Computed values

hybrid DFT (HSE06) run on Ga1.875Sc0.125O3 (C2/m), random alloy finished: calculated band-gap energy (incl. SOC) = 4.28 eV, calculated direct gap Eg^dir = 4.39 eV
r2SCAN+rVV10 run on SnGe7Te8 (R3m) finished: calculated band-gap energy (incl. SOC) = 0.35 eV
hybrid DFT (HSE06) run on Ca0.492Mg0.508O (Fm-3m), random alloy finished: calculated band-gap energy (incl. SOC) = 5.82 eV, calculated Eg bowing factor = 2.39 eV
hybrid DFT (HSE06) run on Cu2Cd0.25Zn0.75GeSe4 (I-42m, No. 121), random-alloy phase finished: calculated band-gap energy (incl. SOC) = 0.77 eV, calculated Eg bowing factor = -0.02 eV
hybrid DFT (HSE06) run on Ag0.25Cu0.75AlS2 (I-42d, No. 122), random-alloy phase finished: calculated band-gap energy (incl. SOC) = 3.05 eV, calculated Eg bowing factor = 0.56 eV
r2SCAN+rVV10 run on Sr2RhIrSi2 (P-4m2) finished: calculated band-gap energy (incl. SOC) = 0.00 eV
hybrid DFT (HSE06) run on GeS1.25Se0.75 (I-42d, No. 122), random-alloy phase finished: calculated band-gap energy (incl. SOC) = 2.81 eV
DFT (r2SCAN) run on NaSnS2 (R-3m, No. 166) finished: calculated band-gap energy (incl. SOC) = 0.00 eV
hybrid DFT (HSE06) run on Mg0.114Zn0.886Te (P63mc), random alloy finished: calculated band-gap energy (incl. SOC) = 2.13 eV, calculated Eg bowing factor = 0.62 eV
hybrid DFT (HSE06) run on ScInGe2O7 (C2/m, No. 12), random-alloy phase finished: calculated band-gap energy (incl. SOC) = 4.73 eV, calculated Eg bowing factor = 1.55 eV
hybrid DFT (HSE06) run on Zr0.633Ti0.367S3 (P21/m, No. 11), random-alloy phase finished: calculated band-gap energy (incl. SOC) = 1.63 eV, calculated direct gap Eg^dir = 1.66 eV, calculated Eg bowing factor = 0.18 eV
hybrid DFT (HSE06) run on Cu2Cd0.667Mg0.333SiSe4 (Pmn21, No. 31), random-alloy phase finished: calculated band-gap energy (incl. SOC) = 1.71 eV, calculated Eg bowing factor = 0.08 eV
hybrid DFT (HSE06) run on AlTa0.35Nb0.65O4 (C2/m, No. 12), random-alloy phase finished: calculated band-gap energy (incl. SOC) = 5.22 eV, calculated direct gap Eg^dir = 5.50 eV, calculated Eg bowing factor = 0.59 eV
hybrid DFT (HSE06) run on Ba0.25Ca0.75F2 (Pnma, No. 62), random-alloy phase finished: calculated band-gap energy (incl. SOC) = 9.28 eV
DFT (r2SCAN) run on Sr3Pt2In2 (Pbcm, No. 57) finished: calculated band-gap energy (incl. SOC) = 0.00 eV
hybrid DFT (HSE06) run on ZnGe0.625Sn0.375P2 (I-42d, No. 122), random-alloy phase finished: calculated band-gap energy (incl. SOC) = 1.88 eV, calculated direct gap Eg^dir = 1.99 eV, calculated Eg bowing factor = 0.15 eV
hybrid DFT (HSE06) run on Cd0.886Mg0.114Se (P63mc), random alloy finished: calculated band-gap energy (incl. SOC) = 1.68 eV, calculated Eg bowing factor = 0.29 eV
hybrid DFT (HSE06) run on Si0.109Ge0.891 (Fd-3m), random alloy finished: calculated band-gap energy (incl. SOC) = 0.82 eV, calculated direct gap Eg^dir = 1.13 eV, calculated Eg bowing factor = 0.14 eV
hybrid DFT (HSE06) run on BaTi0.095Zr0.905O3 (Pm-3m, No. 221), random-alloy phase finished: calculated band-gap energy (incl. SOC) = 4.36 eV, calculated direct gap Eg^dir = 4.64 eV, calculated Eg bowing factor = 2.03 eV
hybrid DFT (HSE06) run on Mo0.762W0.238S2 (P63/mmc, No. 194), random-alloy phase finished: calculated band-gap energy (incl. SOC) = 1.45 eV, calculated minimum direct band gap over the sampled k-points = 2.15 eV, calculated Eg bowing factor = 0.24 eV, Eg bowing b including spin-orbit effects = 0.31 eV
hybrid DFT (HSE06) run on BaLa1.5Y0.5PdO5 (P4/mbm, No. 127), random-alloy phase finished: calculated band-gap energy (incl. SOC) = 4.15 eV, calculated direct gap Eg^dir = 4.34 eV, calculated Eg bowing factor = 0.22 eV
hybrid DFT (HSE06) run on Lu1.5In0.5Si2O7 (C2/m), random alloy finished: calculated band-gap energy (incl. SOC) = 5.58 eV, calculated Eg bowing factor = 2.32 eV, Eg bowing b including spin-orbit effects = 2.40 eV
hybrid DFT (HSE06) run on Zn0.114Hg0.886Te (F-43m, No. 216), random-alloy phase finished: calculated band-gap energy (incl. SOC) = 0.00 eV, calculated Eg bowing factor = 0.23 eV
hybrid DFT (HSE06) run on In2Si1.8Ge0.2O7 (C2/m, No. 12), random-alloy phase finished: calculated band-gap energy (incl. SOC) = 4.62 eV, calculated direct gap Eg^dir = 4.68 eV, calculated Eg bowing factor = 0.17 eV
hybrid DFT (HSE06) run on Zr0.024Ge0.976O2 (P42/mnm, No. 136), random-alloy phase finished: calculated band-gap energy (incl. SOC) = 3.74 eV, calculated Eg bowing factor = 1.64 eV
DFT (r2SCAN) run on Bi3PdO7 (C2221, No. 20) finished: calculated band-gap energy (incl. SOC) = 0.00 eV
hybrid DFT (HSE06) run on WO0.256S1.744 (R3m, No. 160), random-alloy phase finished: calculated band-gap energy (incl. SOC) = 1.62 eV, calculated minimum direct band gap over the sampled k-points = 2.46 eV, calculated Eg bowing factor = -0.32 eV
hybrid DFT (HSE06) run on MoTe0.273Se1.727 (R3m, No. 160), random-alloy phase finished: calculated band-gap energy (incl. SOC) = 1.38 eV, calculated direct gap Eg^dir = 1.82 eV, calculated Eg bowing factor = -0.10 eV
hybrid DFT (HSE06) run on BN0.923P0.077 (F-43m), random alloy finished: calculated band-gap energy (incl. SOC) = 4.14 eV
hybrid DFT (HSE06) run on AlTa0.9Nb0.1O4 (C2/m, No. 12), random-alloy phase finished: calculated band-gap energy (incl. SOC) = 5.45 eV
r2SCAN+rVV10 run on TaTe4 (tantalum tetratelluride) (P4/ncc, No. 130) finished: calculated band-gap energy (incl. SOC) = 0.00 eV [observed: TaTe4 (P4/mcc): band gap 0 eV (metallic, no gap)]
hybrid DFT (HSE06) run on CdGeAs0.208P1.792 (I-42d), random alloy finished: calculated band-gap energy (incl. SOC) = 1.59 eV, calculated Eg bowing factor = 0.24 eV